compound  space group  system  theory  remark  result  observed
Sn2Ag3Pd3  Pmm2, orthorhombic  -  SevenNet-l3i5 (machine-learned potential)  -  shear modulus (VRH average) 24.13 GPa; VRH Young's modulus 67.61 GPa; ν_VRH 0.401; aggregate compressional wave velocity VP 3.760 km/s; isotropic aggregate VS 1.528 km/s; Debye temperature from elastic constants 197.7 K  -
GaAlZnSe4  I-4, tetragonal  -  DFT (PBEsol)  -  calculated bandgap energy 1.89 eV  -
MgHfSi2O7  C2  +1.2% biaxial strain in the (010) plane  PET-MAD-S 1.6 (machine-learned potential)  -  average volume per atom 11.6 Å3/atom  -
ZnCd5S5Se  P3m1, trigonal  -  Stillinger-Weber (force field)  -  B0 64 GPa  -
ZrHfSr2O6  P4/mmm, tetragonal  -  r2SCAN meta-GGA  -  calculated smallest valence-to-conduction band gap at the same k-point 4.351 eV  -
LaRu2Ge2  I4/mmm  -1% biaxial strain in the (110) plane  SCAN  -  electronic density of states near the Fermi level (within about 0.2 eV) 0.426 states/eV per atom  -
Na2Si2O5  Ccc2, orthorhombic  -  DFT (PBE)  -  mass per unit volume 2.361 g/cm3; mean nearest-neighbor separation 1.780 Å; cell parameter a 6.479 Å; b 15.73 Å; c lattice constant 5.027 Å; mean distance between the sodium site and the 4 closest atoms 2.351 Å  Na2Si2O5 (monoclinic, P21/c): density 2.6 g/cm³
Fe2Co3Ni3  Pmc21  -  MACE-MPA-0 (machine-learned potential)  -  formation energy per atom -0.04 eV atom⁻¹  -
NbAs  I41md, tetragonal  -  r2SCAN meta-GGA  -  elastic stiffness c44 89.88 GPa; ν_VRH 0.267; aggregate compressional wave velocity VP 6.135 km/s; isotropic aggregate VS 3.457 km/s; Debye temperature from elastic constants 440.3 K  Debye temperature 450 K (Weyl semimetal phase, single crystal, calorimetric, thermal relaxation calorimetry)
CuNi2Mn  Cmmm, orthorhombic  uniaxial strain ∥ [100]: +0.5%  DFT-LDA  -  net magnetic moment μ 0.00 μB per atom  -
Ni4GeSi3  P21/m, monoclinic  -  DFT (PBE)  -  average volume per atom 12.6 Å3/atom  -
SnGe13  Cm, monoclinic  -1% (010) biaxial strain  DFT (PBE)  -  cell parameter a 17.76 Å; b 4.151 Å; c lattice constant 9.991 Å; mass per unit volume 5.166 g/cm3; mean nearest-neighbor separation 2.490 Å; minimum first-shell coordination distance d_min of Sn 2.611 Å  -
PtCoB2  Amm2, orthorhombic  -  DFT (PBE)  -  average volume per atom 9.4 Å3/atom  -
CrZrCN  R3m, rhombohedral  5 GPa  DFT (PBE)  -  electronic density of states near the Fermi level (within about 0.2 eV) 0.510 states/eV per atom; mean Fermi velocity ⟨vF⟩ 3.210 10⁵ m/s; degree of spin polarisation around EF 51.90 %; highest spin magnetic moment among all atomic sites 2.297 μ_B  -
hexagonal close-packed La  -  -  revPBE+D3(BJ)  -  average volume per atom 36.5 Å3/atom  La (Fm-3m): volume 37.03 Å³/atom (diffraction)
Mg14InSb  P-6m2  -  MACE-MPA-0 (machine-learned potential)  without LO-TO splitting  highest-frequency Γ mode without LO–TO splitting 218 cm^-1  -
In7Sb5As2  R3m  -  DFT (PBE)  -  formation energy per atom -0.16 eV atom⁻¹  -
Sn2MgO4  C2/m, monoclinic  -  r2SCAN meta-GGA  doubtful: it includes the strain energy of another functional's geometry  formation energy per atom -1.92 eV atom⁻¹  -
PtZrSi  Pnma, orthorhombic  -  MACE-MPA-0 (machine-learned potential)  -  average volume per atom 16.6 Å3/atom  volume 16.17 Å³/atom (295 K, diffraction)
PbS  Fm-3m, cubic  in the PbSe lattice  GW (G₀W₀@LDA)  -  calculated bandgap energy 1.16 eV  unstrained PbS (NaCl type, Fm-3m): band gap 0.42 eV
Ga4AlP5  I-4  -  MACE-MPA-0 (machine-learned potential)  -  formation energy per atom -0.47 eV atom⁻¹  -
Si2GeO6  C2, monoclinic  -  DFT (PBE)  -  frequency of the lowest Γ-point optical mode (negative values denote imaginary frequencies) 114.3 cm^-1  -
LuYSi2O7  C2, monoclinic  (001) biaxial strain, ε∥ = -2.25%, ε⊥ = 0  DFT (PBE)  -  hole conductivity effective mass (directional harmonic mean) 2.671 m_0; strain energy per atom 14.98 meV per atom; average in-plane stress (σxx + σyy)/2 (tensile > 0) -8.168 GPa  -
Sc4CdMgO8  F-43m, cubic  -  MACE-MPA-0 (machine-learned potential)  -  formation energy per atom -3.19 eV atom⁻¹  -